DFT-HSE06 run on SrAl2ZrO6 (space group R32), on the lattice of BaAl2ZrO6 finished: calculated direct band gap = 5.046 eV
r²SCAN+rVV10 run on Sn2H2Cl4 (space group P21/c), at 2 GPa finished: lattice parameter a = 7.357 angstrom, b = 5.927 angstrom, unit cell dimension c = 8.272 angstrom, volumetric mass density = 3.673 g/cc, ⟨d_NN⟩ = 2.018 angstrom, minimum first-shell coordination distance d_min of H = 1.692 angstrom
PET-OMat-S (machine-learned potential) run on ordered Cs₀.₅Rb₀.₅VN₂ (space group F-43m), -2.4% (001) biaxial strain finished: average volume per atom = 18.0 Å³ per atom
SevenNet-0 (machine-learned potential) run on Na2 O4 Te1 (space group I4/mmm) finished: average volume per atom = 13.5 Å³ per atom; vs observed: Na2 O4 Te1 (Pbcn): volume 13.22 Å³/atom (diffraction)
rev-vdW-DF2 run on O3 S1 (space group P2₁/c), +2% [001] uniaxial strain finished: calculated direct band gap = 5.167 eV
DFT-PBEsol run on Ag1 Ba1 Lu1 S3 (space group Cmcm), (001) plane strained biaxially by +1%, remaining dimensions unchanged finished: conduction-band effective mass = 0.64 mₑ
revTPSS run on Br5 Ir1 Tl2 (space group P4/mmm) (remark: doubtful) finished: density of states N(E) averaged over approximately E_F ± 0.2 eV = 0.644 states/eV per atom
DFT-r2SCAN run on Co3 Pd1 Sc4 (space group R-3m) finished: average volume per atom = 15.7 Å³ per atom
DFT-HSE06 run on CaAuZn3 (space group I4mm) finished: average volume per atom = 20.0 Å³ per atom
DFT-PBEsol run on Ba1 Cu1 Zn3 (space group Pm-3m) (remark: without LO-TO splitting) finished: top zone-centre optical mode = 269 1/cm
PBE+U run on Cd1 O12 Sr3 V4 (space group P4/mmm) finished: largest single-site spin moment (m_max) = 0.960 Bohr magnetons
DFT-HSE06 run on Cd1 Sn5 Te6 (space group C2/m), +3% (001) biaxial strain finished: calculated band gap = 0.00 eV
HSEsol run on Co10 Fe1 Ni1 (space group Pmm2), external pressure of 20 GPa finished: magnetization M = 1.80 μB/atom
DFT-PBEsol run on Au3 V2 Zn1 (space group P4/mmm) (remark: not the ground state; doubtful) finished: average volume per atom = 15.1 Å³ per atom
CHGNet 0.3.0+D3(BJ) (machine-learned potential) run on Cl8 Hg2 K2 Pd1 (space group C2/m), (100) plane strained biaxially by +3%, remaining dimensions unchanged (remark: doubtful: it relaxed to a cell whose proportions differ from the given one's by over 8%) finished: elastic strain energy = 3.282 meV atom⁻¹, average in-plane stress (tensile positive) = 0.597 GPa
SOGGA run on Co7 Rh1 (space group Fm-3m), +4.5% (001) biaxial strain finished: magnetization M = 1.58 μB/atom
AK13 run on Cs1 Cu2 P1 (space group I4₁/amd), external pressure of 0.5 GPa finished: conduction-band effective mass = 0.53 mₑ
DFT-PBEsol run on ordered Cs₀.₂₅K₀.₂₅Na₀.₅MgP (space group I4mm) finished: average volume per atom = 24.8 Å³ per atom
SevenNet-l3i5 (machine-learned potential) run on NdScAs (space group I4/mmm) (remark: without LO-TO splitting) finished: top zone-centre optical mode = 245 1/cm
PBEsol+DMFT run on Mn1 Ni2 Zr1 (space group Pmmm) (remark: not the ground state) finished: calculated band gap = 0.00 eV
HSEsol run on N1 Si3 (space group Cmmm), external pressure of 4.5 GPa finished: calculated band gap = 0.00 eV
DFT (LDA) run on C2 Ga1 W3 (space group P6₃/mmc), at the lattice parameters of Ta₃GaC₂ finished: density of states N(E) averaged over approximately E_F ± 0.4 eV = 0.634 states/eV per atom
vdW-DF2 run on ZrAl3-type Pd3In (space group I4/mmm), -1% biaxial strain in the (001) plane (remark: doubtful: the average over energy may be far from the value at the Fermi level itself, and can even change the other way) finished: density of states N(E) averaged over approximately E_F ± 0.2 eV = 0.372 states/eV per atom
DFT-HSE06 run on I2 Yb1 (space group Pnnm) (remark: doubtful: two programs disagree under PBEsol; 4f levels left out) finished: calculated direct band gap = 4.653 eV
DFT-PBEsol run on Al1 Ga1 Ni3 Ti1 (space group Pmm2) finished: ΔH_f = -0.51 eV atom⁻¹
DFT-HSE06 run on Ba1 Fe1 H1 O2 (space group P4/mmm), magnetic moments in a 120° spiral finished: largest single-site spin moment (m_max) = 4.080 Bohr magnetons
DFT (LDA) run on Ba1 Fe1 O6 Se1 (space group P312) (remark: doubtful: it includes the strain energy of another functional's geometry) finished: ΔH_f = -1.76 eV atom⁻¹
DFT-PBEsol run on Ag1 In1 S2 (space group P3m1) (remark: without LO-TO splitting) finished: top zone-centre optical mode = 317 1/cm
DFT-PBEsol run on C1 Ga1 Hf3 (space group Cmcm) finished: average volume per atom = 16.6 Å³ per atom
DFT (LDA) run on As4 Ba3 Cu2 Mg2 (space group P-3m1) finished: lowest photon energy hν with α ≥ 10 μm⁻¹ = 1.412 eV, reflectance at 589 nm = 41.81 %, real refractive index (589 nm) = 3.469, extinction coefficient k at 589 nm = 1.969, real refractive index (193 nm) = 1.121, extinction coefficient k at 193 nm = 1.903
DFT-PBEsol run on Br2 Cl4 K1 Mo1 Rb1 (space group C2), uniaxial strain ∥ [001]: +2.4%, transverse dimensions constant finished: magnetization M = 0.22 μB/atom
rev-vdW-DF2 run on Sn2PSe2 (space group R-3m), +0.8% uniaxial strain along [11-20] finished: average volume per atom = 24.6 Å³ per atom